First-principles data

According to MACE-MPA-0 (machine-learned potential), RbMgAuS<sub>2</sub> [Cmme] (remark: without LO-TO splitting) has an ω<sub>max</sub>(Γ) of 331 cm^-1.
At the rMS-RPBEl level, fcc iridium [Fm-3m] (+0.8% uniaxial strain along [110]) shows a calculated E<sub>g</sub> of 0.00 eV. As measured, unstrained Ir (fcc, Fm-3m) has a band gap of 0 eV (a metal, no gap).
According to PET-OMat-S (machine-learned potential), Zn2Al7 [P-31m] has a frequency of the lowest Γ-point optical mode (negative values denote imaginary frequencies) of 88.08 cm^-1.
According to DFT (PBEsol), ordered CsNa<sub>1.5</sub>Li<sub>0.5</sub>As<sub>0.5</sub>P<sub>0.5</sub> [Pm] has an enthalpy of formation of -0.36 eV per atom.
At the r²SCAN+SOC level, Mg<sub>4</sub>IrPtIn<sub>2</sub> [P-6m2] shows a volume of 19.4 Å^3/atom.
At the GFN1-xTB (tight binding) level, rock-salt InN [Fm-3m] (-0.8% biaxial strain in the (110) plane) (remark: without LO-TO splitting) shows an ω<sub>max</sub>(Γ) of 274 cm^-1. As measured, InN (F-43m) has a highest zone-centre phonon of 457 cm⁻¹ (film, Raman scattering).
At the DFT (r2SCAN) level, NaAcSbH [P-6m2] shows an enthalpy of formation of -0.83 eV per atom.
At the hybrid DFT (HSE06) level, TaVWRu [P4mm] (-4.5% uniaxial strain along [110], other dimensions held) shows a frequency of the lowest Γ-point optical mode (negative values denote imaginary frequencies) of 114.1 cm^-1.
At the hybrid DFT (HSE06) level, CuCrSe2 [R3m] (at 15 GPa) shows a largest single-site spin moment (m<sub>max</sub>) of 2.971 Bohr magnetons.
According to DFT (LDA), Hg<sub>3</sub>STe<sub>2</sub> [Cc] has a volume of 30.5 Å^3/atom.
At the DFT (r2SCAN) level, BGaAl<sub>3</sub>As<sub>5</sub> [Imm2] shows an enthalpy of formation of -0.36 eV per atom.
At the hybrid DFT (HSE06) level, B<sub>2</sub>PSb [R3m] shows a calculated E<sub>g</sub> of 0.85 eV.
According to hybrid DFT (HSE06), cubic Na3Sb [Fm-3m] (+1% uniaxial strain along [001]) has a density of 3.055 g/cc, a mean nearest-neighbor separation of 3.229 angstrom, a shortest Sb nearest-neighbour distance of 3.229 angstrom, a longest Sb–neighbour distance in the first coordination sphere of 3.229 angstrom and a mean transverse normal strain of -0.420 %. As measured, unstrained Na3Sb (hexagonal, P63/mmc) has a density of 2.67 g/cm³ (calculated from crystal structure).
According to DFT (PBEsol), HfTiNbIn [P4mm] has a density of states N(E) averaged over approximately E<sub>F</sub> ± 0.2 eV of 0.944 states/eV per atom, a ⟨v<sub>F</sub>⟩ of 3.372 10⁵ m/s, a G<sub>Hill</sub> of 49.42 GPa, an isotropic Young's modulus in the Voigt–Reuss–Hill (VRH) scheme of 130.2 GPa, a C<sub>11</sub> of 165.4 GPa and a C<sub>12</sub> of 107.8 GPa.
According to DFT (PBEsol), WZ indium monophosphide (-2.4% uniaxial strain along [11-20]) has a calculated E<sub>g</sub> of 0.54 eV. When InP (P63mc) is measured, the band gap is 1.42 eV (nanostructure, 300 K, photoluminescence).
At the r²SCAN+SOC level, HfPtGe [P-62m] shows a calculated E<sub>g</sub> of 0.00 eV.